LiC12 (P6/mmm), sheet, 2 layers by DFT-LDA => work function 3.64 eV
3R-niobium(IV) selenide (No. 160), sheet, layer count 4 by PBE+D3(BJ) (remark: doubtful: the result may have an error that comes from the set-up or the analysis) => work function 5.55 eV [experiment: NbSe2 (P63/mmc): work function = 5.9 eV]
AlB<sub>2</sub>N<sub>2</sub>P (No. 44), (100)-oriented surface, 4.0 Å thin film by r2SCAN meta-GGA => work function 4.64 eV
half-Heusler ScPdSb (F-43m), (110) surface, 6.7 Å film by DFT (PBEsol) (remark: doubtful) => work function 4.04 eV
CoRh (No. 187), (11-20)-oriented surface, 7.9 Å thin film by DFT (PBEsol) => work function 4.51 eV
Mo<sub>2</sub>W (No. 63), (001)-oriented surface, 11.1 Å thin film by DFT (PBEsol) => work function 4.68 eV
NbHf<sub>4</sub>C<sub>5</sub> (No. 139), (110)-oriented surface, 6.9 Å thin film by r2SCAN meta-GGA => work function 3.66 eV
Cu2TlS2 (I4/mmm), (101) surface, 3.6 Å film by r2SCAN meta-GGA => work function 5.25 eV
Pt<sub>2</sub>CoFe (No. 47), (110)-oriented surface, 8.8 Å thin film by DFT (PBE) => work function 5.17 eV
FeSb<sub>2</sub> (iron diantimonide), (010) film, around 10 angstroms thick, outermost antimony swapped out for tin by revPBE => work function 3.84 eV
fluorite-type nickel disilicide, (110)-oriented surface, 7.7 Å thin film by DFT (PBE) => work function 4.60 eV [experiment: NiSi2 (Fm-3m): work function = 5.03 eV]
B27 titanium monosilicide, (100)-oriented surface, 9.7 Å thin film by PBE+D2 => work function 2.97 eV
C (carbon), substitutional N (NC) in a sheet, 1/32 substitution by HSE03 => work function 3.46 eV
TaWTiC<sub>3</sub> (No. 156), (11-20)-oriented surface, 9.2 Å thin film by DFT (PBE) => work function 4.17 eV
AlSrGe, (11-20) film, thickness ≈ 11 Å, indices referred to the ordered cell, Ga substituted for the outermost Al by DFT (PBEsol) => work function 3.82 eV
Mo<sub>3</sub>W<sub>2</sub>Ta (No. 35), (010)-oriented surface, 6.7 Å thin film by DFT (PBEsol) => work function 4.91 eV
WHfN<sub>2</sub> (No. 187), (11-20)-oriented surface, 8.8 Å thin film by r2SCAN meta-GGA => work function 4.33 eV
LuNi4P2 (P42/mnm), (001) surface, 5.3 Å film by DFT (PBEsol) => work function 4.30 eV
CoFe (Cmmm), (100) surface, 4.2 Å film by DFT (PBEsol) => work function 4.06 eV
PtNi (No. 166), (11-20)-oriented surface, 8.0 Å thin film by DFT (PBEsol) => work function 5.08 eV
TiHfGeSi<sub>3</sub> (No. 5), (100)-oriented surface, 8.6 Å thin film by DFT (PBEsol) => work function 4.15 eV
C54-titanium disilicide, (001)-oriented surface, 6.4 Å thin film by DFT (PBE) => work function 3.78 eV [experiment: TiSi2 (Fddd): work function = 3.95 eV]
ZrCoH<sub>3</sub> (zirconium cobalt trihydride) (No. 63), (100)-oriented surface, 3.5 Å thin film by DFT (PBE) => work function 3.40 eV
Al<sub>3</sub>Rh (No. 221), (111)-oriented surface, 6.7 Å thin film by DFT (PBE) => work function 4.47 eV
PdPtGeSi (No. 11), (010)-oriented surface, 3.6 Å thin film by r2SCAN meta-GGA => work function 4.87 eV
Cu3Au-type SnPd<sub>3</sub>, (111)-oriented surface, 11.5 Å thin film by HSE06 hybrid DFT => work function 4.65 eV
Ni<sub>4</sub>HfAs<sub>2</sub>, (001) film, thickness ≈ 8 Å, indices referred to the ordered cell, Fe substituted for the outermost Ni by DFT (PBE) => work function 4.29 eV
AgAu<sub>2</sub>, (0001) film, thickness ≈ 14 Å, indexed as {111} in the underlying cubic cell, Li substituted for the outermost Au by DFT (PBEsol) => work function 3.67 eV
CaN<sub>2</sub> (calcium pernitride), (100) film, thickness t ≈ 9 Å by PBE+D3 => work function 2.59 eV
Al<sub>2</sub>W (No. 65), (100)-oriented surface, 7.3 Å thin film by DFT (PBE) => work function 4.46 eV
CuCoO<sub>4</sub> (No. 65), (100)-oriented surface, 9.1 Å thin film by revPBE (remark: doubtful) => work function 7.14 eV
TiZrSi<sub>4</sub> (No. 22), (110)-oriented surface, 8.5 Å thin film by r2SCAN meta-GGA => work function 3.98 eV